As1 Fe1 O4 (Cmcm) by PBEsol → mass density 4.634 g/cm3, average distance from each atom to its closest neighbor 1.746 Å, lattice constant a 5.497 Å, cell length b 8.111 Å, cell parameter along the c axis 6.261 Å, avg. NN distance at the As site (4 neighbors) 1.719 Å; vs observed: As1 Fe1 O4 (monoclinic, P21/c): density 4.32 g/cm³ (single crystal, specific gravity)
O6 Sn1 Sr2 Ti1 (I4/m) by PBEsol → lowest optical-branch frequency at the BZ center (negative for an imaginary mode) -39.08 cm-1, direction-averaged optical dielectric constant 4.991, directionally averaged long-wavelength refractive index 2.234, extraordinary minus ordinary refractive index 0.019
TaSiC2 (P63mc), +1.5% uniaxial strain along [1-100] by PBE → theoretical E_gap 0.00 eV
TiCo2PdSi8 (P4/mmm) by MACE-MPA-0 (machine-learned potential) → lowest optical-branch frequency at the BZ center (negative for an imaginary mode) 88.35 cm-1
Cd1 S1 Se1 Zn1 (Pm) by GLLB-SC → conduction-band effective mass 0.14 m₀
orthorhombic GeTe by LDA (remark: doubtful: this method may have relaxed the cell to another structure than the given one) → shear modulus (VRH average) 45.74 GPa, E_VRH 106.5 GPa; vs observed: GeTe (R3m): shear modulus 23.4 GPa (ultrasonic pulse-echo time of flight); GeTe (rhombohedral, R3m): Young's modulus 58.5 GPa (ceramic, 300 K, derived from ultrasonic sound velocities)
Ba1 Pt5 (P6/mmm), -0.5% biaxial strain parallel to (0001) by r²SCAN → lattice constant a 5.555 Å, cell parameter along the c axis 4.331 Å, mass density 15.96 g/cm3, average distance from each atom to its closest neighbor 2.780 Å, smallest first-neighbour distance of platinum 2.695 Å, longest center-to-vertex distance in the Pt coordination polyhedron 2.778 Å; vs observed: unstrained Ba1 Pt5 (CaCu5 type, P6/mmm): density 16.21 g/cm³ (X-ray density, X-ray powder diffraction); unstrained Ba1 Pt5 (P6/mmm): a = 5.51, c = 4.34 Å (quoted from Pearson's handbooks)
Ga3 In1 O6 (Cm) by B3LYP → theoretical smallest direct gap 3.706 eV; vs observed: In0.5Ga1.5O3 (alloy, monoclinic beta-Ga2O3 type (dominant), C2/m): band gap 4.55 eV (film)
CdNaO2 (P4/mmm) by SevenNet-0 (machine-learned potential) (remark: without LO-TO splitting) → top zone-centre optical mode 348 cm-1
Hf1 Mn4 Zr1 (P6_3mc), FM by r2SCAN+rVV10 (remark: doubtful: it includes the strain energy of another functional's geometry) → enthalpy of formation -0.02 eV atom⁻¹
Ge3 Sn1 (R3m), under uniaxial strain of -1.5% in the [11-20] direction by SevenNet-l3i5 (machine-learned potential) → energy difference ΔE with respect to the unstrained lattice 1.028 meV/atom, uniaxial stress (tension positive) -0.842 GPa
C5 Si4 Ti1 (P3m1) by PBE → theoretical E_gap 1.08 eV
Ta2NbN3 (P-6), +1% biaxial strain in the (0001) plane by PBEsol → theoretical E_gap 0.00 eV
InAl5As6 (P3m1) by PBEsol → cell volume per atom 23.7 A^3/atom
Bi1 I1 (P6_3/mmc) by PBE+D3(BJ) (remark: doubtful) → electronic density of states near the Fermi level (within about 0.2 eV) 1.112 states/eV per atom
B2 O6 Sc1 Y1 (R-3), +2% biaxial strain parallel to (0001) by PBE → εzz (z normal to the (0001) plane) -2.236 %
As3 Bi2 Br3 Sc2 (C2/m), at the lattice parameters of Sc2Bi2As3I3 by PBE+D3(BJ) → theoretical E_gap 0.00 eV
cubic RbNiF3 by PBE → enthalpy of formation -2.15 eV atom⁻¹
C1 Ta1 (P3m1) by PET-MAD-S 1.6 (machine-learned potential) → cell volume per atom 14.0 A^3/atom; vs observed: C1 Ta1 (Fm-3m): volume 11.04 Å³/atom (diffraction)
Ag1 Cu1 In1 Sn1 (Pm) by PBE → cell volume per atom 21.1 A^3/atom
cubic BiFeO3 by PBEsol → net magnetization 0.55 Bohr magnetons per atom; vs observed: BiFeO3 (perovskite): saturation moment per atom 0.01 μB (in a saturating field, 5 K, weak ferromagnetism of canted antiferromagnet, epitaxial film, SQUID magnetometry)
Cr5 Fe1 Se3 Te3 (P3m1) by PBE → net magnetization 1.49 Bohr magnetons per atom
Ag5 Au1 Sn2 (Amm2) by PET-OMat-S (machine-learned potential) (remark: without LO-TO splitting) → top zone-centre optical mode 140 cm-1
Ge1 Si3 Sn2 (Imm2), +1.5% biaxial strain parallel to (001) by GFN1-xTB (tight binding) → energy difference ΔE with respect to the unstrained lattice 2.944 meV/atom, average in-plane stress (tensile positive) 1.220 GPa
1T-CoTe2 by rev-vdW-DF2 → mass density 7.780 g/cm3, average distance from each atom to its closest neighbor 2.546 Å, lattice constant a 3.760 Å, cell parameter along the c axis 5.477 Å, avg. NN distance at the Co site (6 neighbors) 2.546 Å; vs observed: a = 3.784, c = 5.403 Å (CdI2 type, quenched); CoTe2 (marcasite, Pnnm): density 8 g/cm³ (from X-ray cell)
ScTaO4 (I-4m2), -3% uniaxial strain along [100] by r²SCAN → cell volume per atom 13.1 A^3/atom
MnS (R-3m) by r²SCAN → elastic tensor component C44 45.99 GPa, largest local magnetic moment (spin contribution) 4.344 μ_B, Poisson's ratio (Hill) 0.261, polycrystalline P-wave velocity 5.891 km/s, transverse acoustic velocity vT in polycrystalline form 3.349 km/s, elastic Debye temperature θD 429.1 K; vs observed: MnS (NaCl type, Fm-3m): Debye temperature 420 K (from elastic constants); MnS (α, Fm-3m): ordered moment 5 μB (for Mn, low temperature, neutron diffraction)
Nb1 Si2 Ti1 (Cmmm) by LAK → cell volume per atom 15.6 A^3/atom
C1 Hf1 N1 Ta1 (R3m) by r²SCAN → cell volume per atom 11.4 A^3/atom
Nb6 Zn7 (R-3m), -3% biaxial strain parallel to (0001) by PBEsol → electronic density of states near the Fermi level (within about 0.4 eV) 0.623 states/eV per atom
Ge1 Li2 S4 Sr1 (I-42m), +0.8% biaxial strain parallel to (001) by LDA → lowest optical-branch frequency at the BZ center (negative for an imaginary mode) 104.8 cm-1, direction-averaged optical dielectric constant 5.315, directionally averaged long-wavelength refractive index 2.305
S2 Sc2 Se1 (I-4m2) by PBE (remark: doubtful: the cell is unstable against strain in DFT) → elastic tensor component C11 97.06 GPa, elastic tensor component C12 36.15 GPa, elastic tensor component C13 48.65 GPa, elastic tensor component C33 142.5 GPa, elastic tensor component C44 -3.12 GPa